Simulation summary

rev-vdW-DF2 predicts that the indium bismuth selenide In2BiSe (Cmmm) has a calculated band gap of 0.00 eV.
N12 predicts that Sn3Pb3S2Te4 (Pm) (+1% uniaxial deformation along [100]) (remark: doubtful: the gap is so narrow that the bands may be crossed or inverted) has a calculated band gap of 0.09 eV.
DFT-PBEsol gives Cd5Zn2Se3Te4 (Imm2) a calculated band gap of 0.00 eV.
DFT-HSE06 predicts that the molybdenum sulfide MoS2 (R-3m) has a calculated band gap of 0.00 eV.
HISS predicts that CeFeGe2 (Cmcm) (on the lattice of CeFeSi2) has a calculated band gap of 0.00 eV.
WC gives TiFeAs (P-62m) a calculated band gap of 0.00 eV.
HSE06+D3 gives C8H9NS (P-1) a calculated band gap of 3.33 eV.
PBEsol+DMFT predicts that the calcium nickel silicide CaNiSi2 (Cmcm) has a calculated band gap of 0.00 eV.
GW (G0W0 from r²SCAN) predicts that the potassium zirconium titanium oxide K2ZrTiO6 (Cm) has a calculated band gap of 4.38 eV.
optPBE-vdW gives SrCoPdO6 (P-31m) (-2% uniaxial strain along [0001]) a calculated band gap of 0.00 eV.
AM05 gives the calcium hafnium nitride CaHfN2 (I41/amd) (remark: doubtful: the gap is so narrow that the bands may be crossed or inverted) a calculated band gap of 0.06 eV.
DFT-r2SCAN gives TiSHCl (R3m) (-0.8% isotropic strain within the (0001) plane) a calculated band gap of 1.58 eV.
TASK predicts that CdH12TeO9 (R3) (using the MgH12TeO9 cell parameters) has a calculated band gap of 5.50 eV.
BEEF-vdW gives BaCaAg2As2 (P-3m1) (+1.5% uniaxial strain along [11-20]) (remark: doubtful: the gap is so narrow that the bands may be crossed or inverted) a calculated band gap of 0.04 eV.
DFT-PBEsol predicts that the lithium oxide Li3O2 (R-3m) has a calculated band gap of 0.00 eV.
BEEF-vdW predicts that Sb4TeSe3Cl4 (P3m1) (-2.4% isotropic strain within the (0001) plane) has a calculated band gap of 1.29 eV.
HSE06+D3 gives C10H12As2O4 (P-1) a calculated band gap of 5.01 eV.
HSEsol gives the barium mercury phosphide Ba2HgP2 (Cmc21) a calculated band gap of 0.90 eV.
rMS-RPBEl predicts that the rhenium molybdenum selenide ReMoSe4 (Cmmm) has a calculated band gap of 0.00 eV.
GLLB-SC predicts that corundum-type Mg4Ta2O9 (P-3c1) (+1.5% isotropic strain within the (0001) plane) has a calculated band gap of 7.08 eV.
DFT-r2SCAN predicts that the beryllium sulfide BeS (P42/mnm) has a calculated band gap of 3.75 eV. Experimentally, BeS (F-43m) has a band gap of 5.5 eV.
r²SCAN+D3(BJ) gives In2AlTeSe2 (Cm) (-3% isotropic strain within the (001) plane) a calculated band gap of 1.58 eV.
optB88-vdW gives intermetallic NbRhCu2Ni2 (Imm2) a calculated band gap of 0.00 eV.
DFT-HSE06 gives orthorhombic NiSi (Pnma) (strained +2.25% in shear between [001] and [010]) a calculated band gap of 0.00 eV. In experiments on unstrained NiSi (Pnma), the band gap is 0 eV (a metal, no gap).
DFT-PBEsol gives intermetallic CoCu2Al4 (C2/m) (+2% isotropic strain within the (001) plane) a calculated band gap of 0.00 eV.
LDA (VWN) gives anti-CdI2-type Ti2O a calculated band gap of 0.00 eV.
DFT-PBEsol gives the nickel palladium germanide Ni2Pd4Ge3 (Amm2) (+1% isotropic strain within the (001) plane) a calculated band gap of 0.00 eV.
PBEsol0 gives RbLiGeF6 (P312) (+3% isotropic strain within the (11-20) plane) a calculated band gap of 9.25 eV.
DFT-HSE06 gives the niobium cobalt tin antimonide Nb8Co4SnSb3 (Cm) (-3.6% isotropic strain within the (100) plane) a calculated band gap of 0.00 eV.
DFT-HSE06 gives Mg4PdCu3 (P4/mmm) a calculated band gap of 0.00 eV.
HSE12s gives intermetallic BaMgCu (P4/nmm) (+2% isotropic strain within the (001) plane) a calculated band gap of 0.00 eV.
DFT-r2SCAN gives Sr2MgO2I2 (C2/m) (-1% isotropic strain within the (001) plane) a calculated band gap of 4.09 eV.